DFT results

compound, symmetry, system, experiment, functional, remark, result
VRuCu2, P4/mmm, -, -, r²SCAN+SOC, -, net spin moment 0.2 μB/atom
monoclinic Co3FePt, P2_1/m, pressure: 4 GPa, -, HSE06, -, net spin moment 1.9 μB/atom
Mg5ZnS4TeSe, Pm, -, -, HSE06, -, calculated electronic band gap 2.4 eV
K2CdSiTe4, I-42m, I-42m order with 100% unlike pairs, -, sX-LDA, -, calculated electronic band gap 1.5 eV
orthorhombic Ga3PtY4, Imm2, pressure: 1 GPa, -, r²SCAN, -, longest Pt bond length in the first coordination shell 3.032 angstrom; ΔV/V_0 -1.233 %
trigonal Cd2SeTe5Zn4, P3m1, -, -, PET-OMat-S (machine-learned potential), without LO-TO splitting, highest optical phonon frequency at Γ 206 cm⁻¹
hexagonal O2Ti, P6_3/mmc, -, "O2Ti (anatase, I41/amd): smallest direct gap = 3.5 eV", r²SCAN, -, calculated E_g^dir 3.775 eV
KGe6, Cmcm, -, -, PET-OMat-S (machine-learned potential), -, volume per atom 25 A^3/atom
FeCo7, Pmmm, -, -, MEAM (force field), without LO-TO splitting, highest optical phonon frequency at Γ 298 cm⁻¹
cubic Br6GaSc, Fm-3m, using the YGaBr6 cell parameters, -, LAK, -, CBM effective mass 0.25 mₑ
orthorhombic AuCs3Ge4, Pmmn, -0.5% [010] uniaxial strain, "AuCs3Ge4 (Pmmn): a = 7.179, b = 12.993, c = 6.122 Å (diffraction, on the paper's own axes)", r²SCAN, -, unit-cell parameter a 7.265 angstrom; unit-cell edge length b 13.09 angstrom; c 6.163 angstrom; ρ_calc 5.022 g/cm3; nearest-neighbor distance averaged over all atoms 2.966 angstrom; shortest Ge nearest-neighbour distance 2.546 angstrom
Hf2ZrV3N6, P-62m, -, -, PET-OMat-S (machine-learned potential), -, formation energy -1.2 eV per atom